Task: estimate the DFT-r2SCAN result for ZrFe5 (F-43m) (under 5 GPa).
Answer: lattice constant a 6.811 Å, density 7.789 g/cm³, mean distance to the nearest neighbour 2.539 Å and mean distance from the Zr site to its 16 nearest neighbours 2.856 Å

Q: What does AM05 give for BaSe3 (P-421m)?
A: The volume is 27.6 Å³ per atom.
When it is measured, the volume is 28.15 Å³/atom (diffraction).

Q: What does DFT-PBEsol give for Nb3Ru4Al (Cmmm)?
A: The bulk modulus is 248 GPa.

Q: What does DFT-HSE06 give for LaTaN2O (Pmc21)?
A: The volume is 13.2 Å³ per atom.

Task: estimate the DFT-r2SCAN result for chalcopyrite ZnSnAs2 (I-42d).
Answer: lowest optical phonon at the zone centre (negative if imaginary) 65.92 cm⁻¹, mean lattice thermal conductivity at 300 K 17.17 W/(m K), lattice thermal conductivity across the c axis at 300 K 16.73 W/(m K), lattice thermal conductivity along the c axis at 300 K 18.05 W/(m K) and mean lattice thermal conductivity at 300 K with a single isotope of each element 17.64 W/(m K)
In experiments on it, the thermal conductivity is 15 W/(m K) (chalcopyrite, 300 K).

Task: estimate the TPSS result for 1T-PdSe2 (P-3m1).
Answer: density of states within about 0.2 eV of the Fermi level 0.403 states/eV per atom and mean Fermi velocity 5.409 10⁵ m/s

Task: estimate the revTPSS result for LiMgCuSn (F-43m) (using the LiMgPtSn cell parameters).
Answer: density of states within about 0.2 eV of the Fermi level 0.180 states/eV per atom and mean Fermi velocity 8.213 10⁵ m/s

Task: estimate the HISS result for AuLi3 (Pm-3m) (remark: doubtful).
Answer: mean Fermi velocity 8.018 10⁵ m/s

Task: estimate the r2SCAN+SOC result for HfMoZrCN2 (Cmcm) (remark: doubtful: the cell and its end members may not have kept one structure).
Answer: energy of mixing from Hf2ZrCN2 and Mo2ZrCN2 in the I4/mmm structure -8.765 meV/atom

Q: What does DFT-r2SCAN give for LaIr2Ga2 (I4/mmm)?
A: The lowest optical phonon at the zone centre (negative if imaginary) is 92.68 cm⁻¹.

Task: estimate the DFT-HSE06 result for Bi2O2Te (I4/mmm) (+3% uniaxial strain along [001]).
Answer: density of states within about 0.2 eV of the Fermi level 0.035 states/eV per atom, energy relative to the unstrained cell 4.996 meV/atom and uniaxial stress, positive in tension 2.600 GPa

Q: What does DFT-r2SCAN give for Mg2SnGeP4 (I-4)?
A: The hole mass (harmonic mean over directions) is 0.336 m_e.

Task: estimate the r2SCAN+SOC result for RuCu3 (P-6m2).
Answer: density of states within about 0.2 eV of the Fermi level 0.723 states/eV per atom

Task: estimate the r2SCAN0+SOC result for In2GaAuO6 (P-1) (on the lattice of ScIn2AuO6).
Answer: computed band gap 3.83 eV

Q: What does DFT-r2SCAN give for GaAuBi2 (R3m) (remark: without LO-TO splitting)?
A: The highest zone-center phonon frequency is 173 cm⁻¹.

Q: What does DFT-PBEsol give for normal spinel MgGa2O4?
A: The volume is 10.4 Å³ per atom.

Q: What does MS0 give for Ti2Mg (I4/mmm)?
A: The volume is 18.9 Å³ per atom.

Task: estimate the DFT-r2SCAN result for MoPt3 (R-3m).
Answer: formation energy -0.18 eV per atom

Q: What does DFT-HSE06 give for Ta5Pt (Cmmm)?
A: The computed band gap is 0.00 eV.

Q: What does HSEsol give for PrAuSn (P63mc) (using the PrAuGe cell parameters)?
A: The computed band gap is 0.00 eV.

Task: estimate the optPBE-vdW result for AuSCl (P-1).
Answer: formation energy -0.31 eV per atom

Task: estimate the PET-OMAD-S (machine-learned potential) result for BeCu2GeSe4 (I-42m).
Answer: volume 19.9 Å³ per atom

Q: What does r2SCAN+rVV10 give for GeSe2 (P63mc) (-4.5% (0001) biaxial strain, out-of-plane dimension fixed)?
A: The mean distance to the nearest neighbour is 2.503 Å, the shortest distance from Se to its first shell of neighbours is 2.503 Å and the longest distance from Se to its first shell of neighbours is 2.504 Å.

Q: What does DFT-HSE06 give for MoRh2Al3 (P4/mmm)?
A: The density of states within about 0.2 eV of the Fermi level is 0.390 states/eV per atom, the shear modulus (Hill average) is 86.23 GPa, the Young's modulus (Hill average) is 226.9 GPa, the elastic constant C11 is 306.2 GPa, the elastic constant C12 is 181.5 GPa and the elastic constant C13 is 143.3 GPa.

Task: estimate the DFT (LDA) result for TaRuIrRh (Pmmm) (using the TaRuIrCo cell parameters).
Answer: density of states within about 0.2 eV of the Fermi level 0.695 states/eV per atom and mean Fermi velocity 5.149 10⁵ m/s

Task: estimate the DFT-r2SCAN result for Hf4Zr2TiCrN4 (Imm2).
Answer: density 9.960 g/cm³, mean distance to the nearest neighbour 2.147 Å, lattice constant a 6.412 Å, lattice constant b 7.509 Å, lattice constant c 7.287 Å and mean distance from Ti to its 3 nearest neighbours 2.084 Å

Q: What does DFT-PBEsol give for Pd3In (Pm-3m) (-0.75% biaxial strain in the (111) plane)?
A: The density of states within about 0.2 eV of the Fermi level is 0.820 states/eV per atom, the mean Fermi velocity is 3.530 10⁵ m/s, the energy relative to the unstrained cell is 1.637 meV/atom and the mean in-plane stress, positive in tension is -2.288 GPa.

Task: estimate the MACE-MPA-0 (machine-learned potential) result for Ca3TaN3 (Cmcm).
Answer: formation energy -1.09 eV per atom

Task: estimate the TM result for PdRh2 (I4/mmm).
Answer: density of states within about 0.2 eV of the Fermi level 1.768 states/eV per atom and mean Fermi velocity 3.372 10⁵ m/s

Q: What does AM05 give for Cr2S3 (R-3c)?
A: The net magnetic moment is 1.20 μB per atom.

Q: What does PET-OMat-S (machine-learned potential) give for ScTi3N4 (Cmmm)?
A: The bulk modulus is 250 GPa.

Q: What does HSE12 give for Bi2Ti4O11 (C2/m) (-0.5% uniaxial strain along [010])?
A: The computed band gap is 4.02 eV.
In experiments on unstrained Bi2Ti4O11 (monoclinic, C2/c), the optical gap is 3.24 eV (powder, UV-Vis diffuse reflectance).